The (112̄0) surface plane of trigonal MgO₂Zn (space group P3m1) (4.9 Å film) was studied in PBEsol, where its valence band maximum below the vacuum level equals 5.74 eV.
Within LDA, a substitutional Ta impurity at the Nb site in hexagonal NbS₄W (space group P6̄m2) (25% Ta) is found to have an average DOS within approximately ±0.4 eV of the Fermi level of 0.347 states/eV per atom.
Within PBE+D3, the (112̄0) surface plane of trigonal Ge₅Sn (space group P3m1) (8.4 Å film, hydrogen-capped) is found to have a valence band maximum below the vacuum level of 4.56 eV.
Within PBEsol, a neutral Hf monovacancy (next to 6 N) in rhombohedral CHf₂N₃Ti₂ (space group R3m) (32-atom cell) is found to have an average DOS within approximately ±0.4 eV of the Fermi level of 0.296 states/eV per atom.
A two-dimensional crystal of 1T'-tantalum ditelluride (1 layer) was studied in rev-vdW-DF2, where its vacuum work function equals 5.00 eV.
Experimentally, GeSe (Pnma) has an electron affinity of 4.27 eV (ionisation energy less the band gap). A two-dimensional crystal of alpha-germanium monoselenide (space group Pnma) (1 layer) was studied in HSE06, where its electron affinity χ equals 3.16 eV.
Within r2SCAN, Ti3MoN2 (space group C2) is found to have a theoretical energy gap of 0.00 eV.
Within PW91, the (112̄0) surface plane of rhombohedral AsGaInN (space group R3m) (7.4 Å film) (remark: doubtful: the cell's symmetry or starting geometry may have kept it from a lower structure) is found to have an electron affinity χ of 4.44 eV.
Within HSE06@PBE, the (111) surface plane of Si (silicon) (12.6 Å film, hydrogen-capped) is found to have an electron affinity χ of 3.54 eV.
Within PBE, triclinic HfO₈TiZr₂ (space group P1̄) (remark: doubtful: the cell and its end members may not have kept one structure) is found to have a HfZrO₄–TiZrO₄ mixing energy (P21/c endmembers as reference) of 8.235 meV atom⁻¹.
Within r2SCAN, AgCuNiSn (space group F-43m) is found to have a volume per atom of 14.9 Å3/atom.
Within PBE, monoclinic LuNbO₄ (lutetium niobate) (space group P2₁) is found to have a shortest nearest-neighbor distance of 1.909 Å.